Simulation summary

Task: estimate the rev-vdW-DF2 result for Hg2 Si2 Sr1 [I4/mmm, No. 139] (remark: without LO-TO splitting).
Answer: maximum zone-center phonon frequency (no LO-TO splitting) 205 cm^-1

Task: estimate the PBEsol result for MgBeSi2As4 [I-4].
Answer: lowest optical phonon frequency at Γ (imaginary shown as negative) 84.62 cm^-1

Task: estimate the r2SCAN result for fluorite CaF2 ((110) in-plane biaxial strain of +2%) (remark: without LO-TO splitting).
Answer: maximum zone-center phonon frequency (no LO-TO splitting) 324 cm^-1
Measurements on unstrained CaF2 (fluorite, Fm-3m) find a highest zone-centre phonon of 323 cm⁻¹ (single crystal, 300 K, Raman spectroscopy).

Task: estimate the r2SCAN+D3(BJ)-ATM result for Ca3 S8 Sn1 Sr3 [R-3m, No. 166].
Answer: average electron effective mass 0.37 m₀

Task: estimate the r2SCAN result for Al2 As1 In3 P4 [Imm2, No. 44].
Answer: volume per atom 24.0 Å^3/atom

Task: estimate the HSE06 result for C4 Nb1 Zr3 [Pmmm, No. 47].
Answer: electronic DOS in a window of about ±0.2 eV centered on the Fermi energy 0.181 states/eV per atom

Task: estimate the SCAN result for Au1 Sn1 [Fm-3m, No. 225] (remark: doubtful: it includes the strain energy of another functional's geometry).
Answer: heat of formation -0.19 eV atom⁻¹
Experimentally, Au1 Sn1 (Δ, P63/mmc) has a formation enthalpy of -30.45 kJ/mol (273 K).

Task: estimate the r2SCAN result for Mg1 O4 Zn3 [Cmmm, No. 65].
Answer: volume per atom 9.7 Å^3/atom

Task: estimate the HSE06 result for LiYSSe [R3m].
Answer: heat of formation -1.99 eV atom⁻¹

Q: What does PBEsol give for Au1 Ir2 Mg6 [P-3m1, No. 164]?
A: The volume per atom is 16.8 Å^3/atom.

Task: estimate the mBEEF result for N2 Ta1 V1 [Pmma, No. 51].
Answer: electronic DOS in a window of about ±0.2 eV centered on the Fermi energy 0.335 states/eV per atom

Task: estimate the PBEsol result for Mo1 N6 Zr5 [P-3m1, No. 164].
Answer: incompressibility 281 GPa